## Rb2WOCl5 (I4mm), -0.75% uniaxial strain along [001]
r²SCAN results
near-Fermi-level density of states (DOS, window half-width ≈ 0.2 eV): 0.452 states/eV per atom
E(ε) − E(0): 0.105 meV per atom
uniaxial stress (tension positive): -0.122 GPa

## Ag<sub>2</sub>CV<sub>2</sub> (R-3m)
HSE results
near-Fermi-level density of states (DOS, window half-width ≈ 0.2 eV): 0.347 states/eV per atom
Voigt–Reuss–Hill shear modulus: 54.70 GPa
E<sub>VRH</sub>: 143.3 GPa
C<sub>11</sub>: 259.1 GPa
C<sub>12</sub>: 78.30 GPa
C<sub>13</sub>: 67.97 GPa

## As<sub>2</sub>Ga<sub>3</sub>P (Imm2), in the Al<sub>3</sub>PAs<sub>2</sub> lattice
r²SCAN results
computed minimum direct band gap: 1.301 eV

## CaMgN<sub>4</sub>Si<sub>2</sub> (I-4)
B3PW91 results
computed E<sub>gap</sub>: 5.44 eV

## BHfInTi<sub>2</sub> (P4/mmm)
TM results
near-Fermi-level density of states (DOS, window half-width ≈ 0.2 eV): 0.645 states/eV per atom

## La<sub>4</sub>PdPtSi<sub>6</sub> (C2)
HSEsol results
V/N: 21.2 Å3/atom

## AlPtW<sub>6</sub> (Pm-3)
PET-MAD-S 1.6 (machine-learned potential) results
B<sub>0</sub>: 240 GPa

## PdRuZr<sub>4</sub> (P4/mmm)
GGA-PBEsol results
near-Fermi-level density of states (DOS, window half-width ≈ 0.2 eV): 0.805 states/eV per atom
Voigt–Reuss–Hill shear modulus: 59.06 GPa
E<sub>VRH</sub>: 155.6 GPa
C<sub>11</sub>: 239.5 GPa
C<sub>12</sub>: 96.61 GPa
C<sub>13</sub>: 110.5 GPa

## AlIn<sub>2</sub>Sb<sub>3</sub> (Cm)
HSE results
computed E<sub>gap</sub>: 0.00 eV

## RuTi<sub>2</sub> (P-3m1)
r²SCAN results
wavenumber of the lowest-lying optical phonon at the Brillouin zone centre (negative if imaginary): 168.1 cm^-1

## C40 CrSi2 (P6222), +3% uniaxial strain along [11-20]
GGA-PBEsol results
remark: without LO-TO splitting
highest phonon wavenumber at q = 0 (without LO–TO splitting): 483 cm^-1
experimental value: CrSi2 (P6222): highest zone-centre phonon 456 cm⁻¹ (the highest Raman-active mode, at 295 K, by Raman spectroscopy, on a single crystal)

## Cd<sub>2</sub>MnS<sub>3</sub> (P6<sub>3</sub>mc)
r²SCAN results
remark: not the ground state
ΔH<sub>f</sub>: -0.91 eV per atom

## Sr2GaBiO6 (C2/m)
AM05 results
effective mass of electrons: 0.53 mₑ

## AsMoPTa (Imm2), in the TaNbAsP lattice
HSE results
computed E<sub>gap</sub>: 0.00 eV

## Si<sub>4</sub>Sn (Imma)
r²SCAN results
transverse elastic wave velocity in the polycrystal: 3.846 km/s
Debye temperature Θ<sub>D</sub> from the average sound velocity: 449.3 K

## SiSn<sub>7</sub> (R3m), (11-20) in-plane biaxial strain of +0.75%
optB88-vdW results
computed E<sub>gap</sub>: 0.00 eV

## GeNbTa (I4mm)
r2SCAN+SOC results
near-Fermi-level density of states (DOS, window half-width ≈ 0.2 eV): 0.460 states/eV per atom
average band velocity magnitude at E<sub>F</sub>: 4.984 10⁵ m/s

## Hf<sub>2</sub>InNb (Cmmm)
r2SCAN+rVV10 results
near-Fermi-level density of states (DOS, window half-width ≈ 0.4 eV): 0.923 states/eV per atom

## wurtzite CdS (P63mc)
r²SCAN results
computed E<sub>gap</sub>: 1.63 eV
experimental value: band gap 2.4 eV (295 K)

## Ti4C2AsP (P-6m2)
AM05 results
remark: doubtful: it includes the strain energy of another functional's geometry
ΔH<sub>f</sub>: -1.02 eV per atom

## AsLiNaRb (R3m)
PET-OMat-S (machine-learned potential) results
V/N: 31.2 Å3/atom

## Bi<sub>2</sub>NaO<sub>6</sub>Sc (R3), (0001) in-plane biaxial strain of +3%
GGA-PBEsol results
remark: without LO-TO splitting
highest phonon wavenumber at q = 0 (without LO–TO splitting): 514 cm^-1

## hafnium zirconate (Cmmm), ε<sub>biax</sub> = +1.5% in the (100) plane, all other strains zero
PET-MAD-S 1.6 (machine-learned potential) results
E(ε) − E(0): 10.06 meV per atom
⟨σ<sub>∥</sub>⟩ (tension positive): 8.194 GPa

## Hf<sub>2</sub>N<sub>4</sub>VZr (P-6m2)
r2SCAN+D3(BJ)-ATM+SOC results
V/N: 10.9 Å3/atom